First-principles data

Crystal & Symmetry & System & Method & Remark & Result & experiment \\
\hline
MoCo$_3$Pt$_2$Ni$_2$ & P$\bar{4}$m2 & under 4 GPa & r2SCAN & - & atomic volume 12.3 Å3/atom & - \\
Zr3Sn3Ta2N2 & Fmmm & - & r2SCAN+SOC & - & density of states within about 0.2 eV of the Fermi energy 0.502 states/eV per atom & - \\
CdBi$_2$S$_4$ & R$\bar{3}$m & -0.75% axial strain in the [1$\bar{1}$00] direction & r2SCAN+D3(BJ) & - & hole effective mass (harmonic mean over directions) 1.440 m0; strain-induced change in total energy 0.365 meV per atom; uniaxial stress (+ tensile, − compressive) -0.588 GPa & - \\
Nb$_5$Pb & Cmmm & - & PET-OMat-S (machine-learned potential) & - & softest optical mode frequency at q = 0 (negative if unstable) 79.86 cm^-1 & - \\
Pd$_4$LiAg$_2$ & Immm & - & r2SCAN & - & atomic volume 15.3 Å3/atom & - \\
BaPbHf$_2$O$_6$ & Pmm2 & sheared by +2.25% between the [001] and [010] axes & PBEsol & - & softest optical mode frequency at q = 0 (negative if unstable) 36.41 cm^-1; ε$_∞$ (isotropic average) 5.329; long-wavelength index of refraction (isotropic average) 2.308 & - \\
Mo$_2$Zr$_2$S$_5$Te$_3$ & P3m1 & fixed Mo$_2$W$_2$S$_5$Te$_3$ cell & PBEsol & - & net spin moment 0.00 μB/atom & - \\
1T-nickel ditelluride & P$\bar{3}$m1 & - & rVV10 & - & E$_f$ -0.18 eV atom⁻¹ & formation enthalpy -21 kcal/mol (298 K) \\
Na$_3$ReO$_4$ & Imm2 & - & r2SCAN & - & hole effective mass (harmonic mean over directions) 1.817 m0 & - \\
Be$_2$Zn$_3$Se$_3$Te$_2$ & Cm & - & PBEsol & - & atomic volume 22.1 Å3/atom & - \\
Sn$_2$GeC & I$\bar{4}$2d & - & PBEsol & - & E$_f$ 0.51 eV atom⁻¹ & - \\
Rb$_2$TeCl$_4$I$_2$ & I4/m & - & HSE06 & - & E$_f$ -1.18 eV atom⁻¹ & - \\
Zr3Ru3Si2Ge & P-6 & - & HSE03 & doubtful: it includes the strain energy of another functional's geometry & relative energy vs. the P$\bar{6}$2m ordering with 50% heteroatomic pairs -54.94 meV per atom & - \\
Sr$_3$MgFe$_2$O$_9$ & P3m1 & - & LDA & - & net spin moment 0.00 μB/atom & - \\
CrRh & R$\bar{3}$m & - & WC & not the ground state; doubtful: it includes the strain energy of another functional's geometry & ΔE relative to Pmma 137.4 meV per atom & - \\
V2FeCo3 & C2 & - & PBEsol & - & density of states within about 0.2 eV of the Fermi energy 1.218 states/eV per atom; electron spin polarization in an energy window around E$_F$ -27.03 %; max. atomic spin moment m$_s$ 1.801 μ_B & - \\
BaSrGa$_2$F$_{10}$ & C2 & - & HSE06 & - & a-axis lattice constant 9.439 angstrom; cell parameter along the b axis 6.832 angstrom; lattice parameter c 7.957 angstrom; calculated density 3.948 g cm⁻³; mean nearest-neighbour distance 1.972 angstrom; interaxial angle β in the conventional cell 114.6 deg & - \\
AgAuGeO$_2$ & C2/c & fixed AgAuSnO$_2$ cell & PBEsol & doubtful & hole effective mass (harmonic mean over directions) 0.518 m0 & - \\
InSiO$_3$ & P$\bar{3}$1m & -3% axial strain in the [1$\bar{1}$00] direction & PET-OMAD-S (machine-learned potential) & - & atomic volume 13.4 Å3/atom & - \\
Ga$_2$AlPTe$_3$ & Cm & fixed Ga$_2$AlPSe$_3$ cell & LDA & - & theoretical energy gap 0.00 eV & - \\
Fe$_2$MnNi & Fm$\bar{3}$m & - & PBEsol+SOC & - & density of states within about 0.2 eV of the Fermi energy 1.584 states/eV per atom; max. atomic spin moment m$_s$ 2.596 μ_B; maximum on-site orbital magnetic moment (absolute value) 0.071 μ_B & - \\
calcium dihydride & Fm$\bar{3}$m & (001) plane strained biaxially by +0.5% & LAK & - & atomic volume 13.4 Å3/atom & unstrained CaH2 (Pnma): volume 12.25 Å³/atom (150 K, diffraction) \\
WIr$_4$Ag$_3$ & I4/mmm & - & r2SCAN+rVV10 & - & theoretical energy gap 0.00 eV & - \\
Ba3Sc2Bi4 & C2/m & -1.5% biaxial strain in the (100) plane & GW (G0W0 from PBE) & - & theoretical energy gap 1.02 eV & - \\